1. alpha-GeSe, sheet, 2 ML: r2SCAN meta-GGA electron affinity 3.47 eV; vs experiment: GeSe (Pnma): electron affinity 4.27 eV (ionisation energy less the band gap)
2. InGaAsSb(11-20) surface [R3m, #160], 8.8 Å thick film: DFT (PBE) electron affinity 4.00 eV
3. CaCd2P2(11-20) surface [P-3m1, #164], 4.3 Å thick film: r2SCAN meta-GGA electron affinity 3.35 eV
4. Li2SbNbO6 [Amm2], (010) surface, 6.6 Å film: PW91 electron affinity 5.55 eV
5. SnSi2CGe2(100) surface [Imm2, #44], 3.6 Å thick film: DFT (PBE) electron affinity 3.95 eV
6. BiSbS2I2 [Pmc21, #26], sheet, 2 ML: PBEsol+D3(BJ) electron affinity 4.57 eV
7. SnGeSTe(11-20) surface [R3m, #160], 4.1 Å thick film: DFT (PBEsol) electron affinity 3.84 eV
8. beta-GaSe [P63/mmc, #194], sheet, 2 ML: DFT-LDA electron affinity 4.37 eV; vs experiment: GaSe (phase not stated): electron affinity 3.35 eV
9. zinc-blende GaSb [F-43m], (110) surface, 13.0 Å film: DFT (PBEsol) electron affinity 4.10 eV; vs experiment: electron affinity 4.06 eV (single crystal, (110) face, photoelectric threshold minus gap)
10. CdCl2 [R-3m, #166], sheet, 2 ML: DFT-LDA electron affinity 4.23 eV
11. MgZnSe2(11-20) surface [P3m1, #156], 8.2 Å thick film: DFT (PBEsol) electron affinity 3.66 eV
12. GeSb2Te4 [R3m, #160], sheet, 1L: HSE06 hybrid DFT (remark: doubtful) electron affinity 4.16 eV
13. SrS, (001) film, ~12 Å thick, outermost Sr replaced by Ba: PBE0@PBE electron affinity 0.95 eV
14. GeS, sheet: SCAN electron affinity 3.17 eV
15. BiSbOS2, sheet: HSE06+D3(BJ) (remark: doubtful) electron affinity 2.83 eV
16. ordered chalcopyrite ZnSnP2(110) surface, 4.0 Å thick film: rev-vdW-DF2 electron affinity 4.40 eV; vs experiment: ZnSnP2 (chalcopyrite, I-42d): electron affinity 4.25 eV